First-principles data

According to r²SCAN, scheelite-type ZrGeO$_{4}$ has a frequency-pressure slope of the highest phonon mode of 4.0 cm-1/GPa, a γ$_{i}$ of the highest-frequency mode of 1.13, a smallest Gruneisen parameter of phonon modes at 50 cm-1 and above of -0.92 and a bulk modulus of elasticity of 225 GPa. When it is measured, the bulk modulus is 238 GPa.

At the r²SCAN level, BiScO$_{4}$ (space group Cmmm, No. 65) shows a frequency-pressure slope of the highest phonon mode of 6.6 cm-1/GPa, a γ$_{i}$ of the highest-frequency mode of 1.55, a smallest Gruneisen parameter of phonon modes at 50 cm-1 and above of -7.0 and a bulk modulus of elasticity of 162 GPa.

According to r²SCAN, TiSn2O4 (space group P42/mbc) has a frequency-pressure slope of the highest phonon mode of 5.1 cm-1/GPa, a γ$_{i}$ of the highest-frequency mode of 0.58, a smallest Gruneisen parameter of phonon modes at 50 cm-1 and above of -0.7 and a bulk modulus of elasticity of 73 GPa.

According to r²SCAN, ferroelectric LiTaO3 (space group R3c) has a frequency-pressure slope of the highest phonon mode of 3.1 cm-1/GPa, a γ$_{i}$ of the highest-frequency mode of 0.46, a smallest Gruneisen parameter of phonon modes at 50 cm-1 and above of 0.46 and a bulk modulus of elasticity of 133 GPa. When LiTaO3 (R3c) is measured, the bulk modulus is 126.36 GPa (trigonal, 298 K, Hill average of measured adiabatic single-crystal elastic constants).

At the r²SCAN+U level, pyrophanite (MnTiO$_{3}$) shows a frequency-pressure slope of the highest phonon mode of 3.0 cm-1/GPa, a γ$_{i}$ of the highest-frequency mode of 0.77, a smallest Gruneisen parameter of phonon modes at 50 cm-1 and above of 0.77 and a bulk modulus of elasticity of 174 GPa. Experiment gives it a bulk modulus of 170 GPa.

According to r²SCAN+rVV10, BiAsSe3 (space group R3m) has a frequency-pressure slope of the highest phonon mode of 2.6 cm-1/GPa, a γ$_{i}$ of the highest-frequency mode of 0.38, a smallest Gruneisen parameter of phonon modes at 50 cm-1 and above of 0.18 and a bulk modulus of elasticity of 32 GPa.

According to r²SCAN, MnCo2 (space group P-3m1) has a frequency-pressure slope of the highest phonon mode of 3.1 cm-1/GPa, a γ$_{i}$ of the highest-frequency mode of 1.85, a smallest Gruneisen parameter of phonon modes at 50 cm-1 and above of 1.68 and a bulk modulus of elasticity of 161 GPa.

At the r²SCAN level, Ba$_{2}$NbN$_{3}$ (space group C2/c, No. 15) shows a frequency-pressure slope of the highest phonon mode of 3.8 cm-1/GPa, a γ$_{i}$ of the highest-frequency mode of 0.28, a smallest Gruneisen parameter of phonon modes at 50 cm-1 and above of 0.06 and a bulk modulus of elasticity of 66 GPa.

At the r²SCAN level, RbLu(SO$_{4}$)$_{2}$ (space group P2/c, No. 13) shows a frequency-pressure slope of the highest phonon mode of 5.8 cm-1/GPa, a γ$_{i}$ of the highest-frequency mode of 0.15, a smallest Gruneisen parameter of phonon modes at 50 cm-1 and above of -0.03 and a bulk modulus of elasticity of 34 GPa.

At the r²SCAN+U level, β-CrPO$_{4}$ shows a frequency-pressure slope of the highest phonon mode of 3.2 cm-1/GPa, a γ$_{i}$ of the highest-frequency mode of 0.33, a smallest Gruneisen parameter of phonon modes at 50 cm-1 and above of 0.21 and a bulk modulus of elasticity of 125 GPa.

According to r²SCAN+U, weberite-type Ag$_{2}$NiGaF$_{7}$ has a frequency-pressure slope of the highest phonon mode of 8.0 cm-1/GPa, a γ$_{i}$ of the highest-frequency mode of 1.18, a smallest Gruneisen parameter of phonon modes at 50 cm-1 and above of -1.5 and a bulk modulus of elasticity of 86 GPa.

At the r²SCAN level, LaAg$_{2}$ (space group Imma, No. 74) shows a frequency-pressure slope of the highest phonon mode of 2.9 cm-1/GPa, a γ$_{i}$ of the highest-frequency mode of 1.10, a smallest Gruneisen parameter of phonon modes at 50 cm-1 and above of 0.1 and a bulk modulus of elasticity of 57 GPa.